Computed values

Compound, Symmetry, System, Theory, Remark, Result, observed
Ba3Sb2S4Te2, R-3m, -, HSE06, -, theoretical smallest direct gap 0.950 eV; hole mass (harmonic mean over directions) 1.418 m_e, -
brookite titanium dioxide, -, -1.6% [001] uniaxial strain, HSE06, -, theoretical smallest direct gap 3.865 eV, "unstrained TiO2 (brookite, Pbca): band gap = 3.2 eV (approximate)"
NaMg2GaO4, I-42m, -, PBEsol, -, theoretical smallest direct gap 3.114 eV, -
3R-WSe2, R3m, -, HSE06+D3(BJ), -, theoretical smallest direct gap 2.273 eV, "WSe2 (2H, P63/mmc): smallest direct gap = 1.73 eV"
Cu2SiSe3, Imm2, -, HSE06, doubtful, theoretical smallest direct gap 0.653 eV, -
CsZnInF6, P312, -, PBEsol, -, theoretical smallest direct gap 4.388 eV, -
SrHfO3, Cmcm, +2% biaxial strain in the (001) plane, HSE06, -, theoretical smallest direct gap 5.637 eV, "SrHfO3 (Pnma): band gap = 6.1 eV (film, spectroscopic ellipsometry)"
ordered Mg0.25Zn0.75S0.75Se0.25, R3m, lattice fixed to that of CdZn3S3Se, HSE06, -, theoretical smallest direct gap 3.106 eV, -
Li2BaAsP, I4mm, -, MS-PBEl, -, theoretical smallest direct gap 0.791 eV, -
ordered SrSi0.5Ge0.5O3, Fm-3m, -, DD-r2SCANH, -, theoretical smallest direct gap 4.461 eV, -
Bi3SbS3Te3, Pm, -2.4% [010] uniaxial strain, rVV10, -, theoretical smallest direct gap 0.378 eV, -
Ba2CdAl2O6, C2/m, -, HISS, -, theoretical smallest direct gap 4.551 eV, -
AgAlSiO4, I-4, -, HSE06, -, theoretical smallest direct gap 4.572 eV, -
Ca4Ta2O9, P6_3/m, -, LDA, -, theoretical smallest direct gap 4.593 eV, -
InSbS4, I-4, -, HSE06, -, theoretical smallest direct gap 2.954 eV, -
Cd2OSe, I-42d, -, PBE0, -, theoretical smallest direct gap 1.476 eV, -